gold(I) bromide (space group Cmcm, #63), without spin polarization by r²SCAN+rVV10 => mean atomic volume 27.5 Å3/atom; vs expt.: AuBr (I41/amd): volume = 27.85 Å³/atom (diffraction)
PoTeSe (space group P2<sub>1</sub>3, #198) by rev-vdW-DF2 => E<sub>form</sub> 0.15 eV atom⁻¹
hafnium vanadium molybdenum antimonide (Hf<sub>2</sub>VMoSb<sub>2</sub>) (space group P-4m2, #115) by r²SCAN => E<sub>form</sub> -0.30 eV atom⁻¹
GeNb<sub>2</sub>O<sub>5</sub> (space group Pmmm, #47) by r²SCAN => volumetric mass density 5.63 g/cc, energy relative to competing phases 279 meV atom⁻¹, cohesive energy E<sub>c</sub> 6.12 eV atom⁻¹, density of states at the Fermi level 0.22 per eV per atom